Simulation summary

* triclinic BaAu2SnSe3S in P1, triclinic: r2SCAN and r2SCAN+rVV10 refractive indices for light polarised (at θ = 51° from z and φ = 137° from x) 2.468, refractive indices for light polarised (at θ = 82° from z and φ = −126° from x) 2.653, refractive indices for light polarised (at θ = 40° from z and φ = −27° from x) 2.875
* monoclinic Tl4GeS4 in Cc, monoclinic: r2SCAN and r2SCAN+rVV10 refractive indices for light polarised (at θ = 30° from z and φ = 180° from x) 2.702, refractive indices for light polarised (at θ = 60° from z and φ = 0° from x) 2.778, refractive indices for light polarised (along b) 2.835
* InAlP2S8 in P222: r2SCAN and r2SCAN+rVV10 refractive indices for light polarised (along a) 1.981, refractive indices for light polarised (along b) 2.024, refractive indices for light polarised (along c) 1.907
* tetragonal Cd2GeSiP4 in I-4, tetragonal: r²SCAN refractive indices for light polarised (across c) 3.200, refractive indices for light polarised (along c) 3.186
* monoclinic CaP2N4 in Cc, monoclinic: r²SCAN refractive indices for light polarised (along b) 2.022, refractive indices for light polarised (at θ = 42° from z and φ = 180° from x) 2.045, refractive indices for light polarised (at θ = 48° from z and φ = 0° from x) 2.057
* α-quartz silicon(IV) oxide in P3221, trigonal: r²SCAN refractive indices for light polarised (across c) 1.540, refractive indices for light polarised (along c) 1.549 [measured: refractive index = 1.544 (α-quartz, at 589 nm, in the basal plane), refractive index = 1.5534 (quartz, single crystal, at 589 nm, along c, unirradiated)]
* orthorhombic FeAsP in Pmn21, orthorhombic: r²SCAN refractive indices for light polarised (along a) 4.315, refractive indices for light polarised (along b) 4.484, refractive indices for light polarised (along c) 4.711
* tetragonal BaAg2SiSe4 in I-42m, tetragonal: r2SCAN and r2SCAN+rVV10 refractive indices for light polarised (across c) 2.653, refractive indices for light polarised (along c) 2.412
* AgMg2AlTe4 in I-42m: r2SCAN and r2SCAN+rVV10 refractive indices for light polarised (across c) 2.477, refractive indices for light polarised (along c) 2.429
* orthorhombic Ca2GaRhO5 in Cmc21, orthorhombic: r²SCAN refractive indices for light polarised (along a) 2.375, refractive indices for light polarised (along b) 2.241, refractive indices for light polarised (along c) 2.046
* BaAg2GeTeS3 in P1: r²SCAN refractive indices for light polarised (at θ = 73° from z and φ = −156° from x) 2.466, refractive indices for light polarised (at θ = 70° from z and φ = 107° from x) 2.631, refractive indices for light polarised (at θ = 27° from z and φ = −29° from x) 2.725
* YScO2(O2) in Cm: r²SCAN refractive indices for light polarised (along b) 1.986, refractive indices for light polarised (at θ = 23° from z and φ = 0° from x) 1.995, refractive indices for light polarised (at θ = 67° from z and φ = 180° from x) 2.157
* orthorhombic Ca2GaAlO5 in Ima2, orthorhombic: r²SCAN refractive indices for light polarised (along a) 1.884, refractive indices for light polarised (along b) 1.829, refractive indices for light polarised (along c) 1.834
* GaAlO3 in Pna21: r²SCAN refractive indices for light polarised (along a) 1.864, refractive indices for light polarised (along b) 1.858, refractive indices for light polarised (along c) 1.833
* hexagonal K2S2 (dipotassium disulfide) in P-62m, hexagonal: r²SCAN refractive indices for light polarised (across c) 1.655, refractive indices for light polarised (along c) 1.880
* monoclinic Ca4PrO(BO3)3 (PrCOB) in Cm, monoclinic: r²SCAN refractive indices for light polarised (at θ = 27° from z and φ = 180° from x) 1.727, refractive indices for light polarised (along b) 1.752, refractive indices for light polarised (at θ = 63° from z and φ = 0° from x) 1.760
* trigonal BaGe4O9 (barium tetragermanate) in P321, trigonal: r²SCAN refractive indices for light polarised (across c) 1.807, refractive indices for light polarised (along c) 1.787 [measured: refractive index = 1.797 (at 589 nm, in the basal plane, polarizing microscope), refractive index = 1.783 (at 589 nm, along c, polarizing microscope)]
* GaAsO3 in Cm: r²SCAN refractive indices for light polarised (at θ = 60° from z and φ = 180° from x) 1.917, refractive indices for light polarised (along b) 1.974, refractive indices for light polarised (at θ = 30° from z and φ = 0° from x) 1.978
* orthorhombic Ag5PS4Cl2 in Amm2, orthorhombic: r²SCAN refractive indices for light polarised (along a) 2.362, refractive indices for light polarised (along b) 2.463, refractive indices for light polarised (along c) 2.337
* Mg2Si2AsP3 in C2: r²SCAN refractive indices for light polarised (along b) 2.800, refractive indices for light polarised (at θ = 31° from z and φ = 180° from x) 2.804, refractive indices for light polarised (at θ = 59° from z and φ = 0° from x) 2.862
* monoclinic Pb3TiO5 in P21, monoclinic: r²SCAN refractive indices for light polarised (at θ = 31° from z and φ = 180° from x) 2.186, refractive indices for light polarised (along b) 2.263, refractive indices for light polarised (at θ = 59° from z and φ = 0° from x) 2.277